Calculated properties

- AgKF4 (No. 140), V_K^0, 24 atoms/cell: HSE06 calculated widest gap near the Fermi level 3.228 eV, calculated gap between filled and empty levels 0.000 eV, net spin moment of the cell 1 μB, largest spin moment on one atom 0.111 μB
- Ta2O5 (No. 65), Au_i^0, 28 atoms/cell: HSE06 calculated widest gap near the Fermi level 2.888 eV, calculated gap between filled and empty levels 0.000 eV; vs experimental value: undoped Ta2O5 (phase not stated): band gap = 4.0 eV
- IrCs2F2Br4 (No. 12): r²SCAN calculated widest gap near the Fermi level 1.286 eV, calculated gap between filled and empty levels 0.365 eV
- beta-Lu2Si2O7, Sc_Lu, doped with 10% scandium: r2SCAN+SOC calculated widest gap near the Fermi level 5.203 eV, calculated gap between filled and empty levels 5.203 eV; vs experimental value: undoped Lu2Si2O7 (C2/m): optical gap = 7.15 eV (10 K, exciton peak in synchrotron VUV luminescence excitation)
- HgAg4Ge2S7 (No. 9), Cu_Ag (site 2 of 4), site fraction 1/8: HSE06 calculated widest gap near the Fermi level 1.577 eV, calculated gap between filled and empty levels 1.577 eV
- Pb5Mg2S7 (No. 12): r2SCANh calculated widest gap near the Fermi level 0.764 eV, calculated gap between filled and empty levels 0.764 eV
- InGaSe2 (P3m1), neutral Se vacancy (site 2 of 4), 32-atom cell: r2SCAN+D3(BJ) calculated widest gap near the Fermi level 0.623 eV, calculated gap between filled and empty levels 0.623 eV
- Zn2MgS3 (No. 8), Cd_Zn, site fraction 1/10: HSE06 calculated widest gap near the Fermi level 3.598 eV, calculated gap between filled and empty levels 3.598 eV
- Zn2CdS2Se (No. 8), V_Cd^0 (next to 3 S and 1 Se), 36 atoms/cell: PBEsol (remark: doubtful: the moment doesn't fit the electron count, so bands are partly filled on this k-mesh) calculated widest gap near the Fermi level 1.103 eV, calculated gap between filled and empty levels 0.000 eV
- Ga4TeSeS2, two-dimensional structure: HSEsol calculated widest gap near the Fermi level 2.270 eV, calculated gap between filled and empty levels 2.270 eV
- MgO2 (Pa-3), Zr substituting for Mg, 1 in 8: HSE06 calculated widest gap near the Fermi level 3.957 eV, calculated gap between filled and empty levels 3.957 eV; vs experimental value: MgO2 (Pa-3): optical gap = 4.41 eV (nanostructure, UV-Vis absorption)
- Hg3S2F2 (I213): HSE06 calculated widest gap near the Fermi level 3.173 eV, calculated gap between filled and empty levels 3.173 eV
- SnSrS2 (No. 8): B1WC calculated widest gap near the Fermi level 1.089 eV, calculated gap between filled and empty levels 1.089 eV
- MgZn4S4Te (R3m): PBE0 calculated widest gap near the Fermi level 2.008 eV, calculated gap between filled and empty levels 2.008 eV
- AlSe (P63mc): HSE06+D3(BJ) calculated widest gap near the Fermi level 1.859 eV, calculated gap between filled and empty levels 1.859 eV
- Pb2KRbAs2 (No. 156), Ba_Rb, site fraction 1/4: HSE06 calculated widest gap near the Fermi level 0.636 eV, calculated gap between filled and empty levels 0.000 eV
- Pt4Ti4GeSi3 (No. 160), V_Ti^0 (site 4 of 4), 36 atoms/cell: PBEsol calculated widest gap near the Fermi level 0.420 eV, calculated gap between filled and empty levels 0.000 eV
- Zn6SSe5 (R3), Ga substituting for Zn (site 4 of 4), 1 in 24: HSE06 (remark: doubtful: the moment doesn't fit the electron count, so bands are partly filled on this k-mesh) calculated widest gap near the Fermi level 1.963 eV, calculated gap between filled and empty levels 0.000 eV, net spin moment of the cell 0.750 μB, largest spin moment on one atom 0.213 μB
- In7As4Sb3 (No. 146), Si_As (site 2 of 2), site fraction 1/8: HSE06 calculated widest gap near the Fermi level 0.292 eV, calculated gap between filled and empty levels 0.000 eV
- zincblende ZnS, Ir_Zn, site fraction 1/16: HSE06 calculated widest gap near the Fermi level 1.963 eV, calculated gap between filled and empty levels 1.963 eV, net spin moment of the cell 3 μB, largest spin moment on one atom 1.830 μB; vs experimental value: undoped ZnS (β, F-43m): band gap = 3.6 eV (0 K)
- zinc-blende CdSe (F-43m): GAM calculated widest gap near the Fermi level 0.725 eV, calculated gap between filled and empty levels 0.725 eV; vs experimental value: band gap = 1.7 eV (zincblende, 300 K)
- Al2Ga2AsSb3 (No. 8): HISS+SOC calculated widest gap near the Fermi level 0.321 eV, calculated gap between filled and empty levels 0.321 eV
- Sr2CN2ClBr (Cm), Ga substituting for C, 12.5% Ga: TM calculated widest gap near the Fermi level 2.925 eV, calculated gap between filled and empty levels 0.701 eV
- Sr3Sc4O9 (R3): HISS calculated widest gap near the Fermi level 5.866 eV, calculated gap between filled and empty levels 5.866 eV
- Zn2Si2As3Sb (No. 5), Bi_Sb, site fraction 1/4: GW (G0W0@HSE06) calculated widest gap near the Fermi level 1.287 eV, calculated gap between filled and empty levels 1.287 eV
- CaMnF6 (P312), Sr substituting for Ca, 1 in 6: PBEsol calculated widest gap near the Fermi level 2.377 eV, calculated gap between filled and empty levels 2.377 eV
- tetragonal TiSnO3, Sb_Sn, site fraction 1/8: optB86b-vdW calculated widest gap near the Fermi level 1.183 eV, calculated gap between filled and empty levels 0.000 eV; vs experimental value: undoped TiSnO3 (R-3): band gap = 1.82 eV (powder, diffuse reflectance)
- ZnMgO2 (No. 65), N_O (site 3 of 4), site fraction 1/12: DSH (remark: doubtful: a hybrid seldom loses a moment, so this one has probably kept a false state from its start) calculated widest gap near the Fermi level 3.474 eV, calculated gap between filled and empty levels 0.000 eV, net spin moment of the cell 0.000 μB, largest spin moment on one atom 0.000 μB; vs experimental value: ZnMgO2 (alloy, P63mc): band gap = 4.5 eV (film)
- Zn3Mg2S2Te3 (No. 8): M06-SX calculated widest gap near the Fermi level 1.657 eV, calculated gap between filled and empty levels 1.657 eV
- orthorhombic TiCaO3 (No. 62): CAM-B3LYP calculated widest gap near the Fermi level 6.950 eV, calculated gap between filled and empty levels 6.950 eV; vs experimental value: band gap = 3.5 eV (perovskite, approximate)
- HgCu2SiSe2Te2 (No. 42): HSE06 calculated widest gap near the Fermi level 0.722 eV, calculated gap between filled and empty levels 0.722 eV
- ZnCd5S5Te (No. 8), V_S^0 (site 5 of 5), 36 atoms/cell: vdW-DF-cx calculated widest gap near the Fermi level 0.845 eV, calculated gap between filled and empty levels 0.845 eV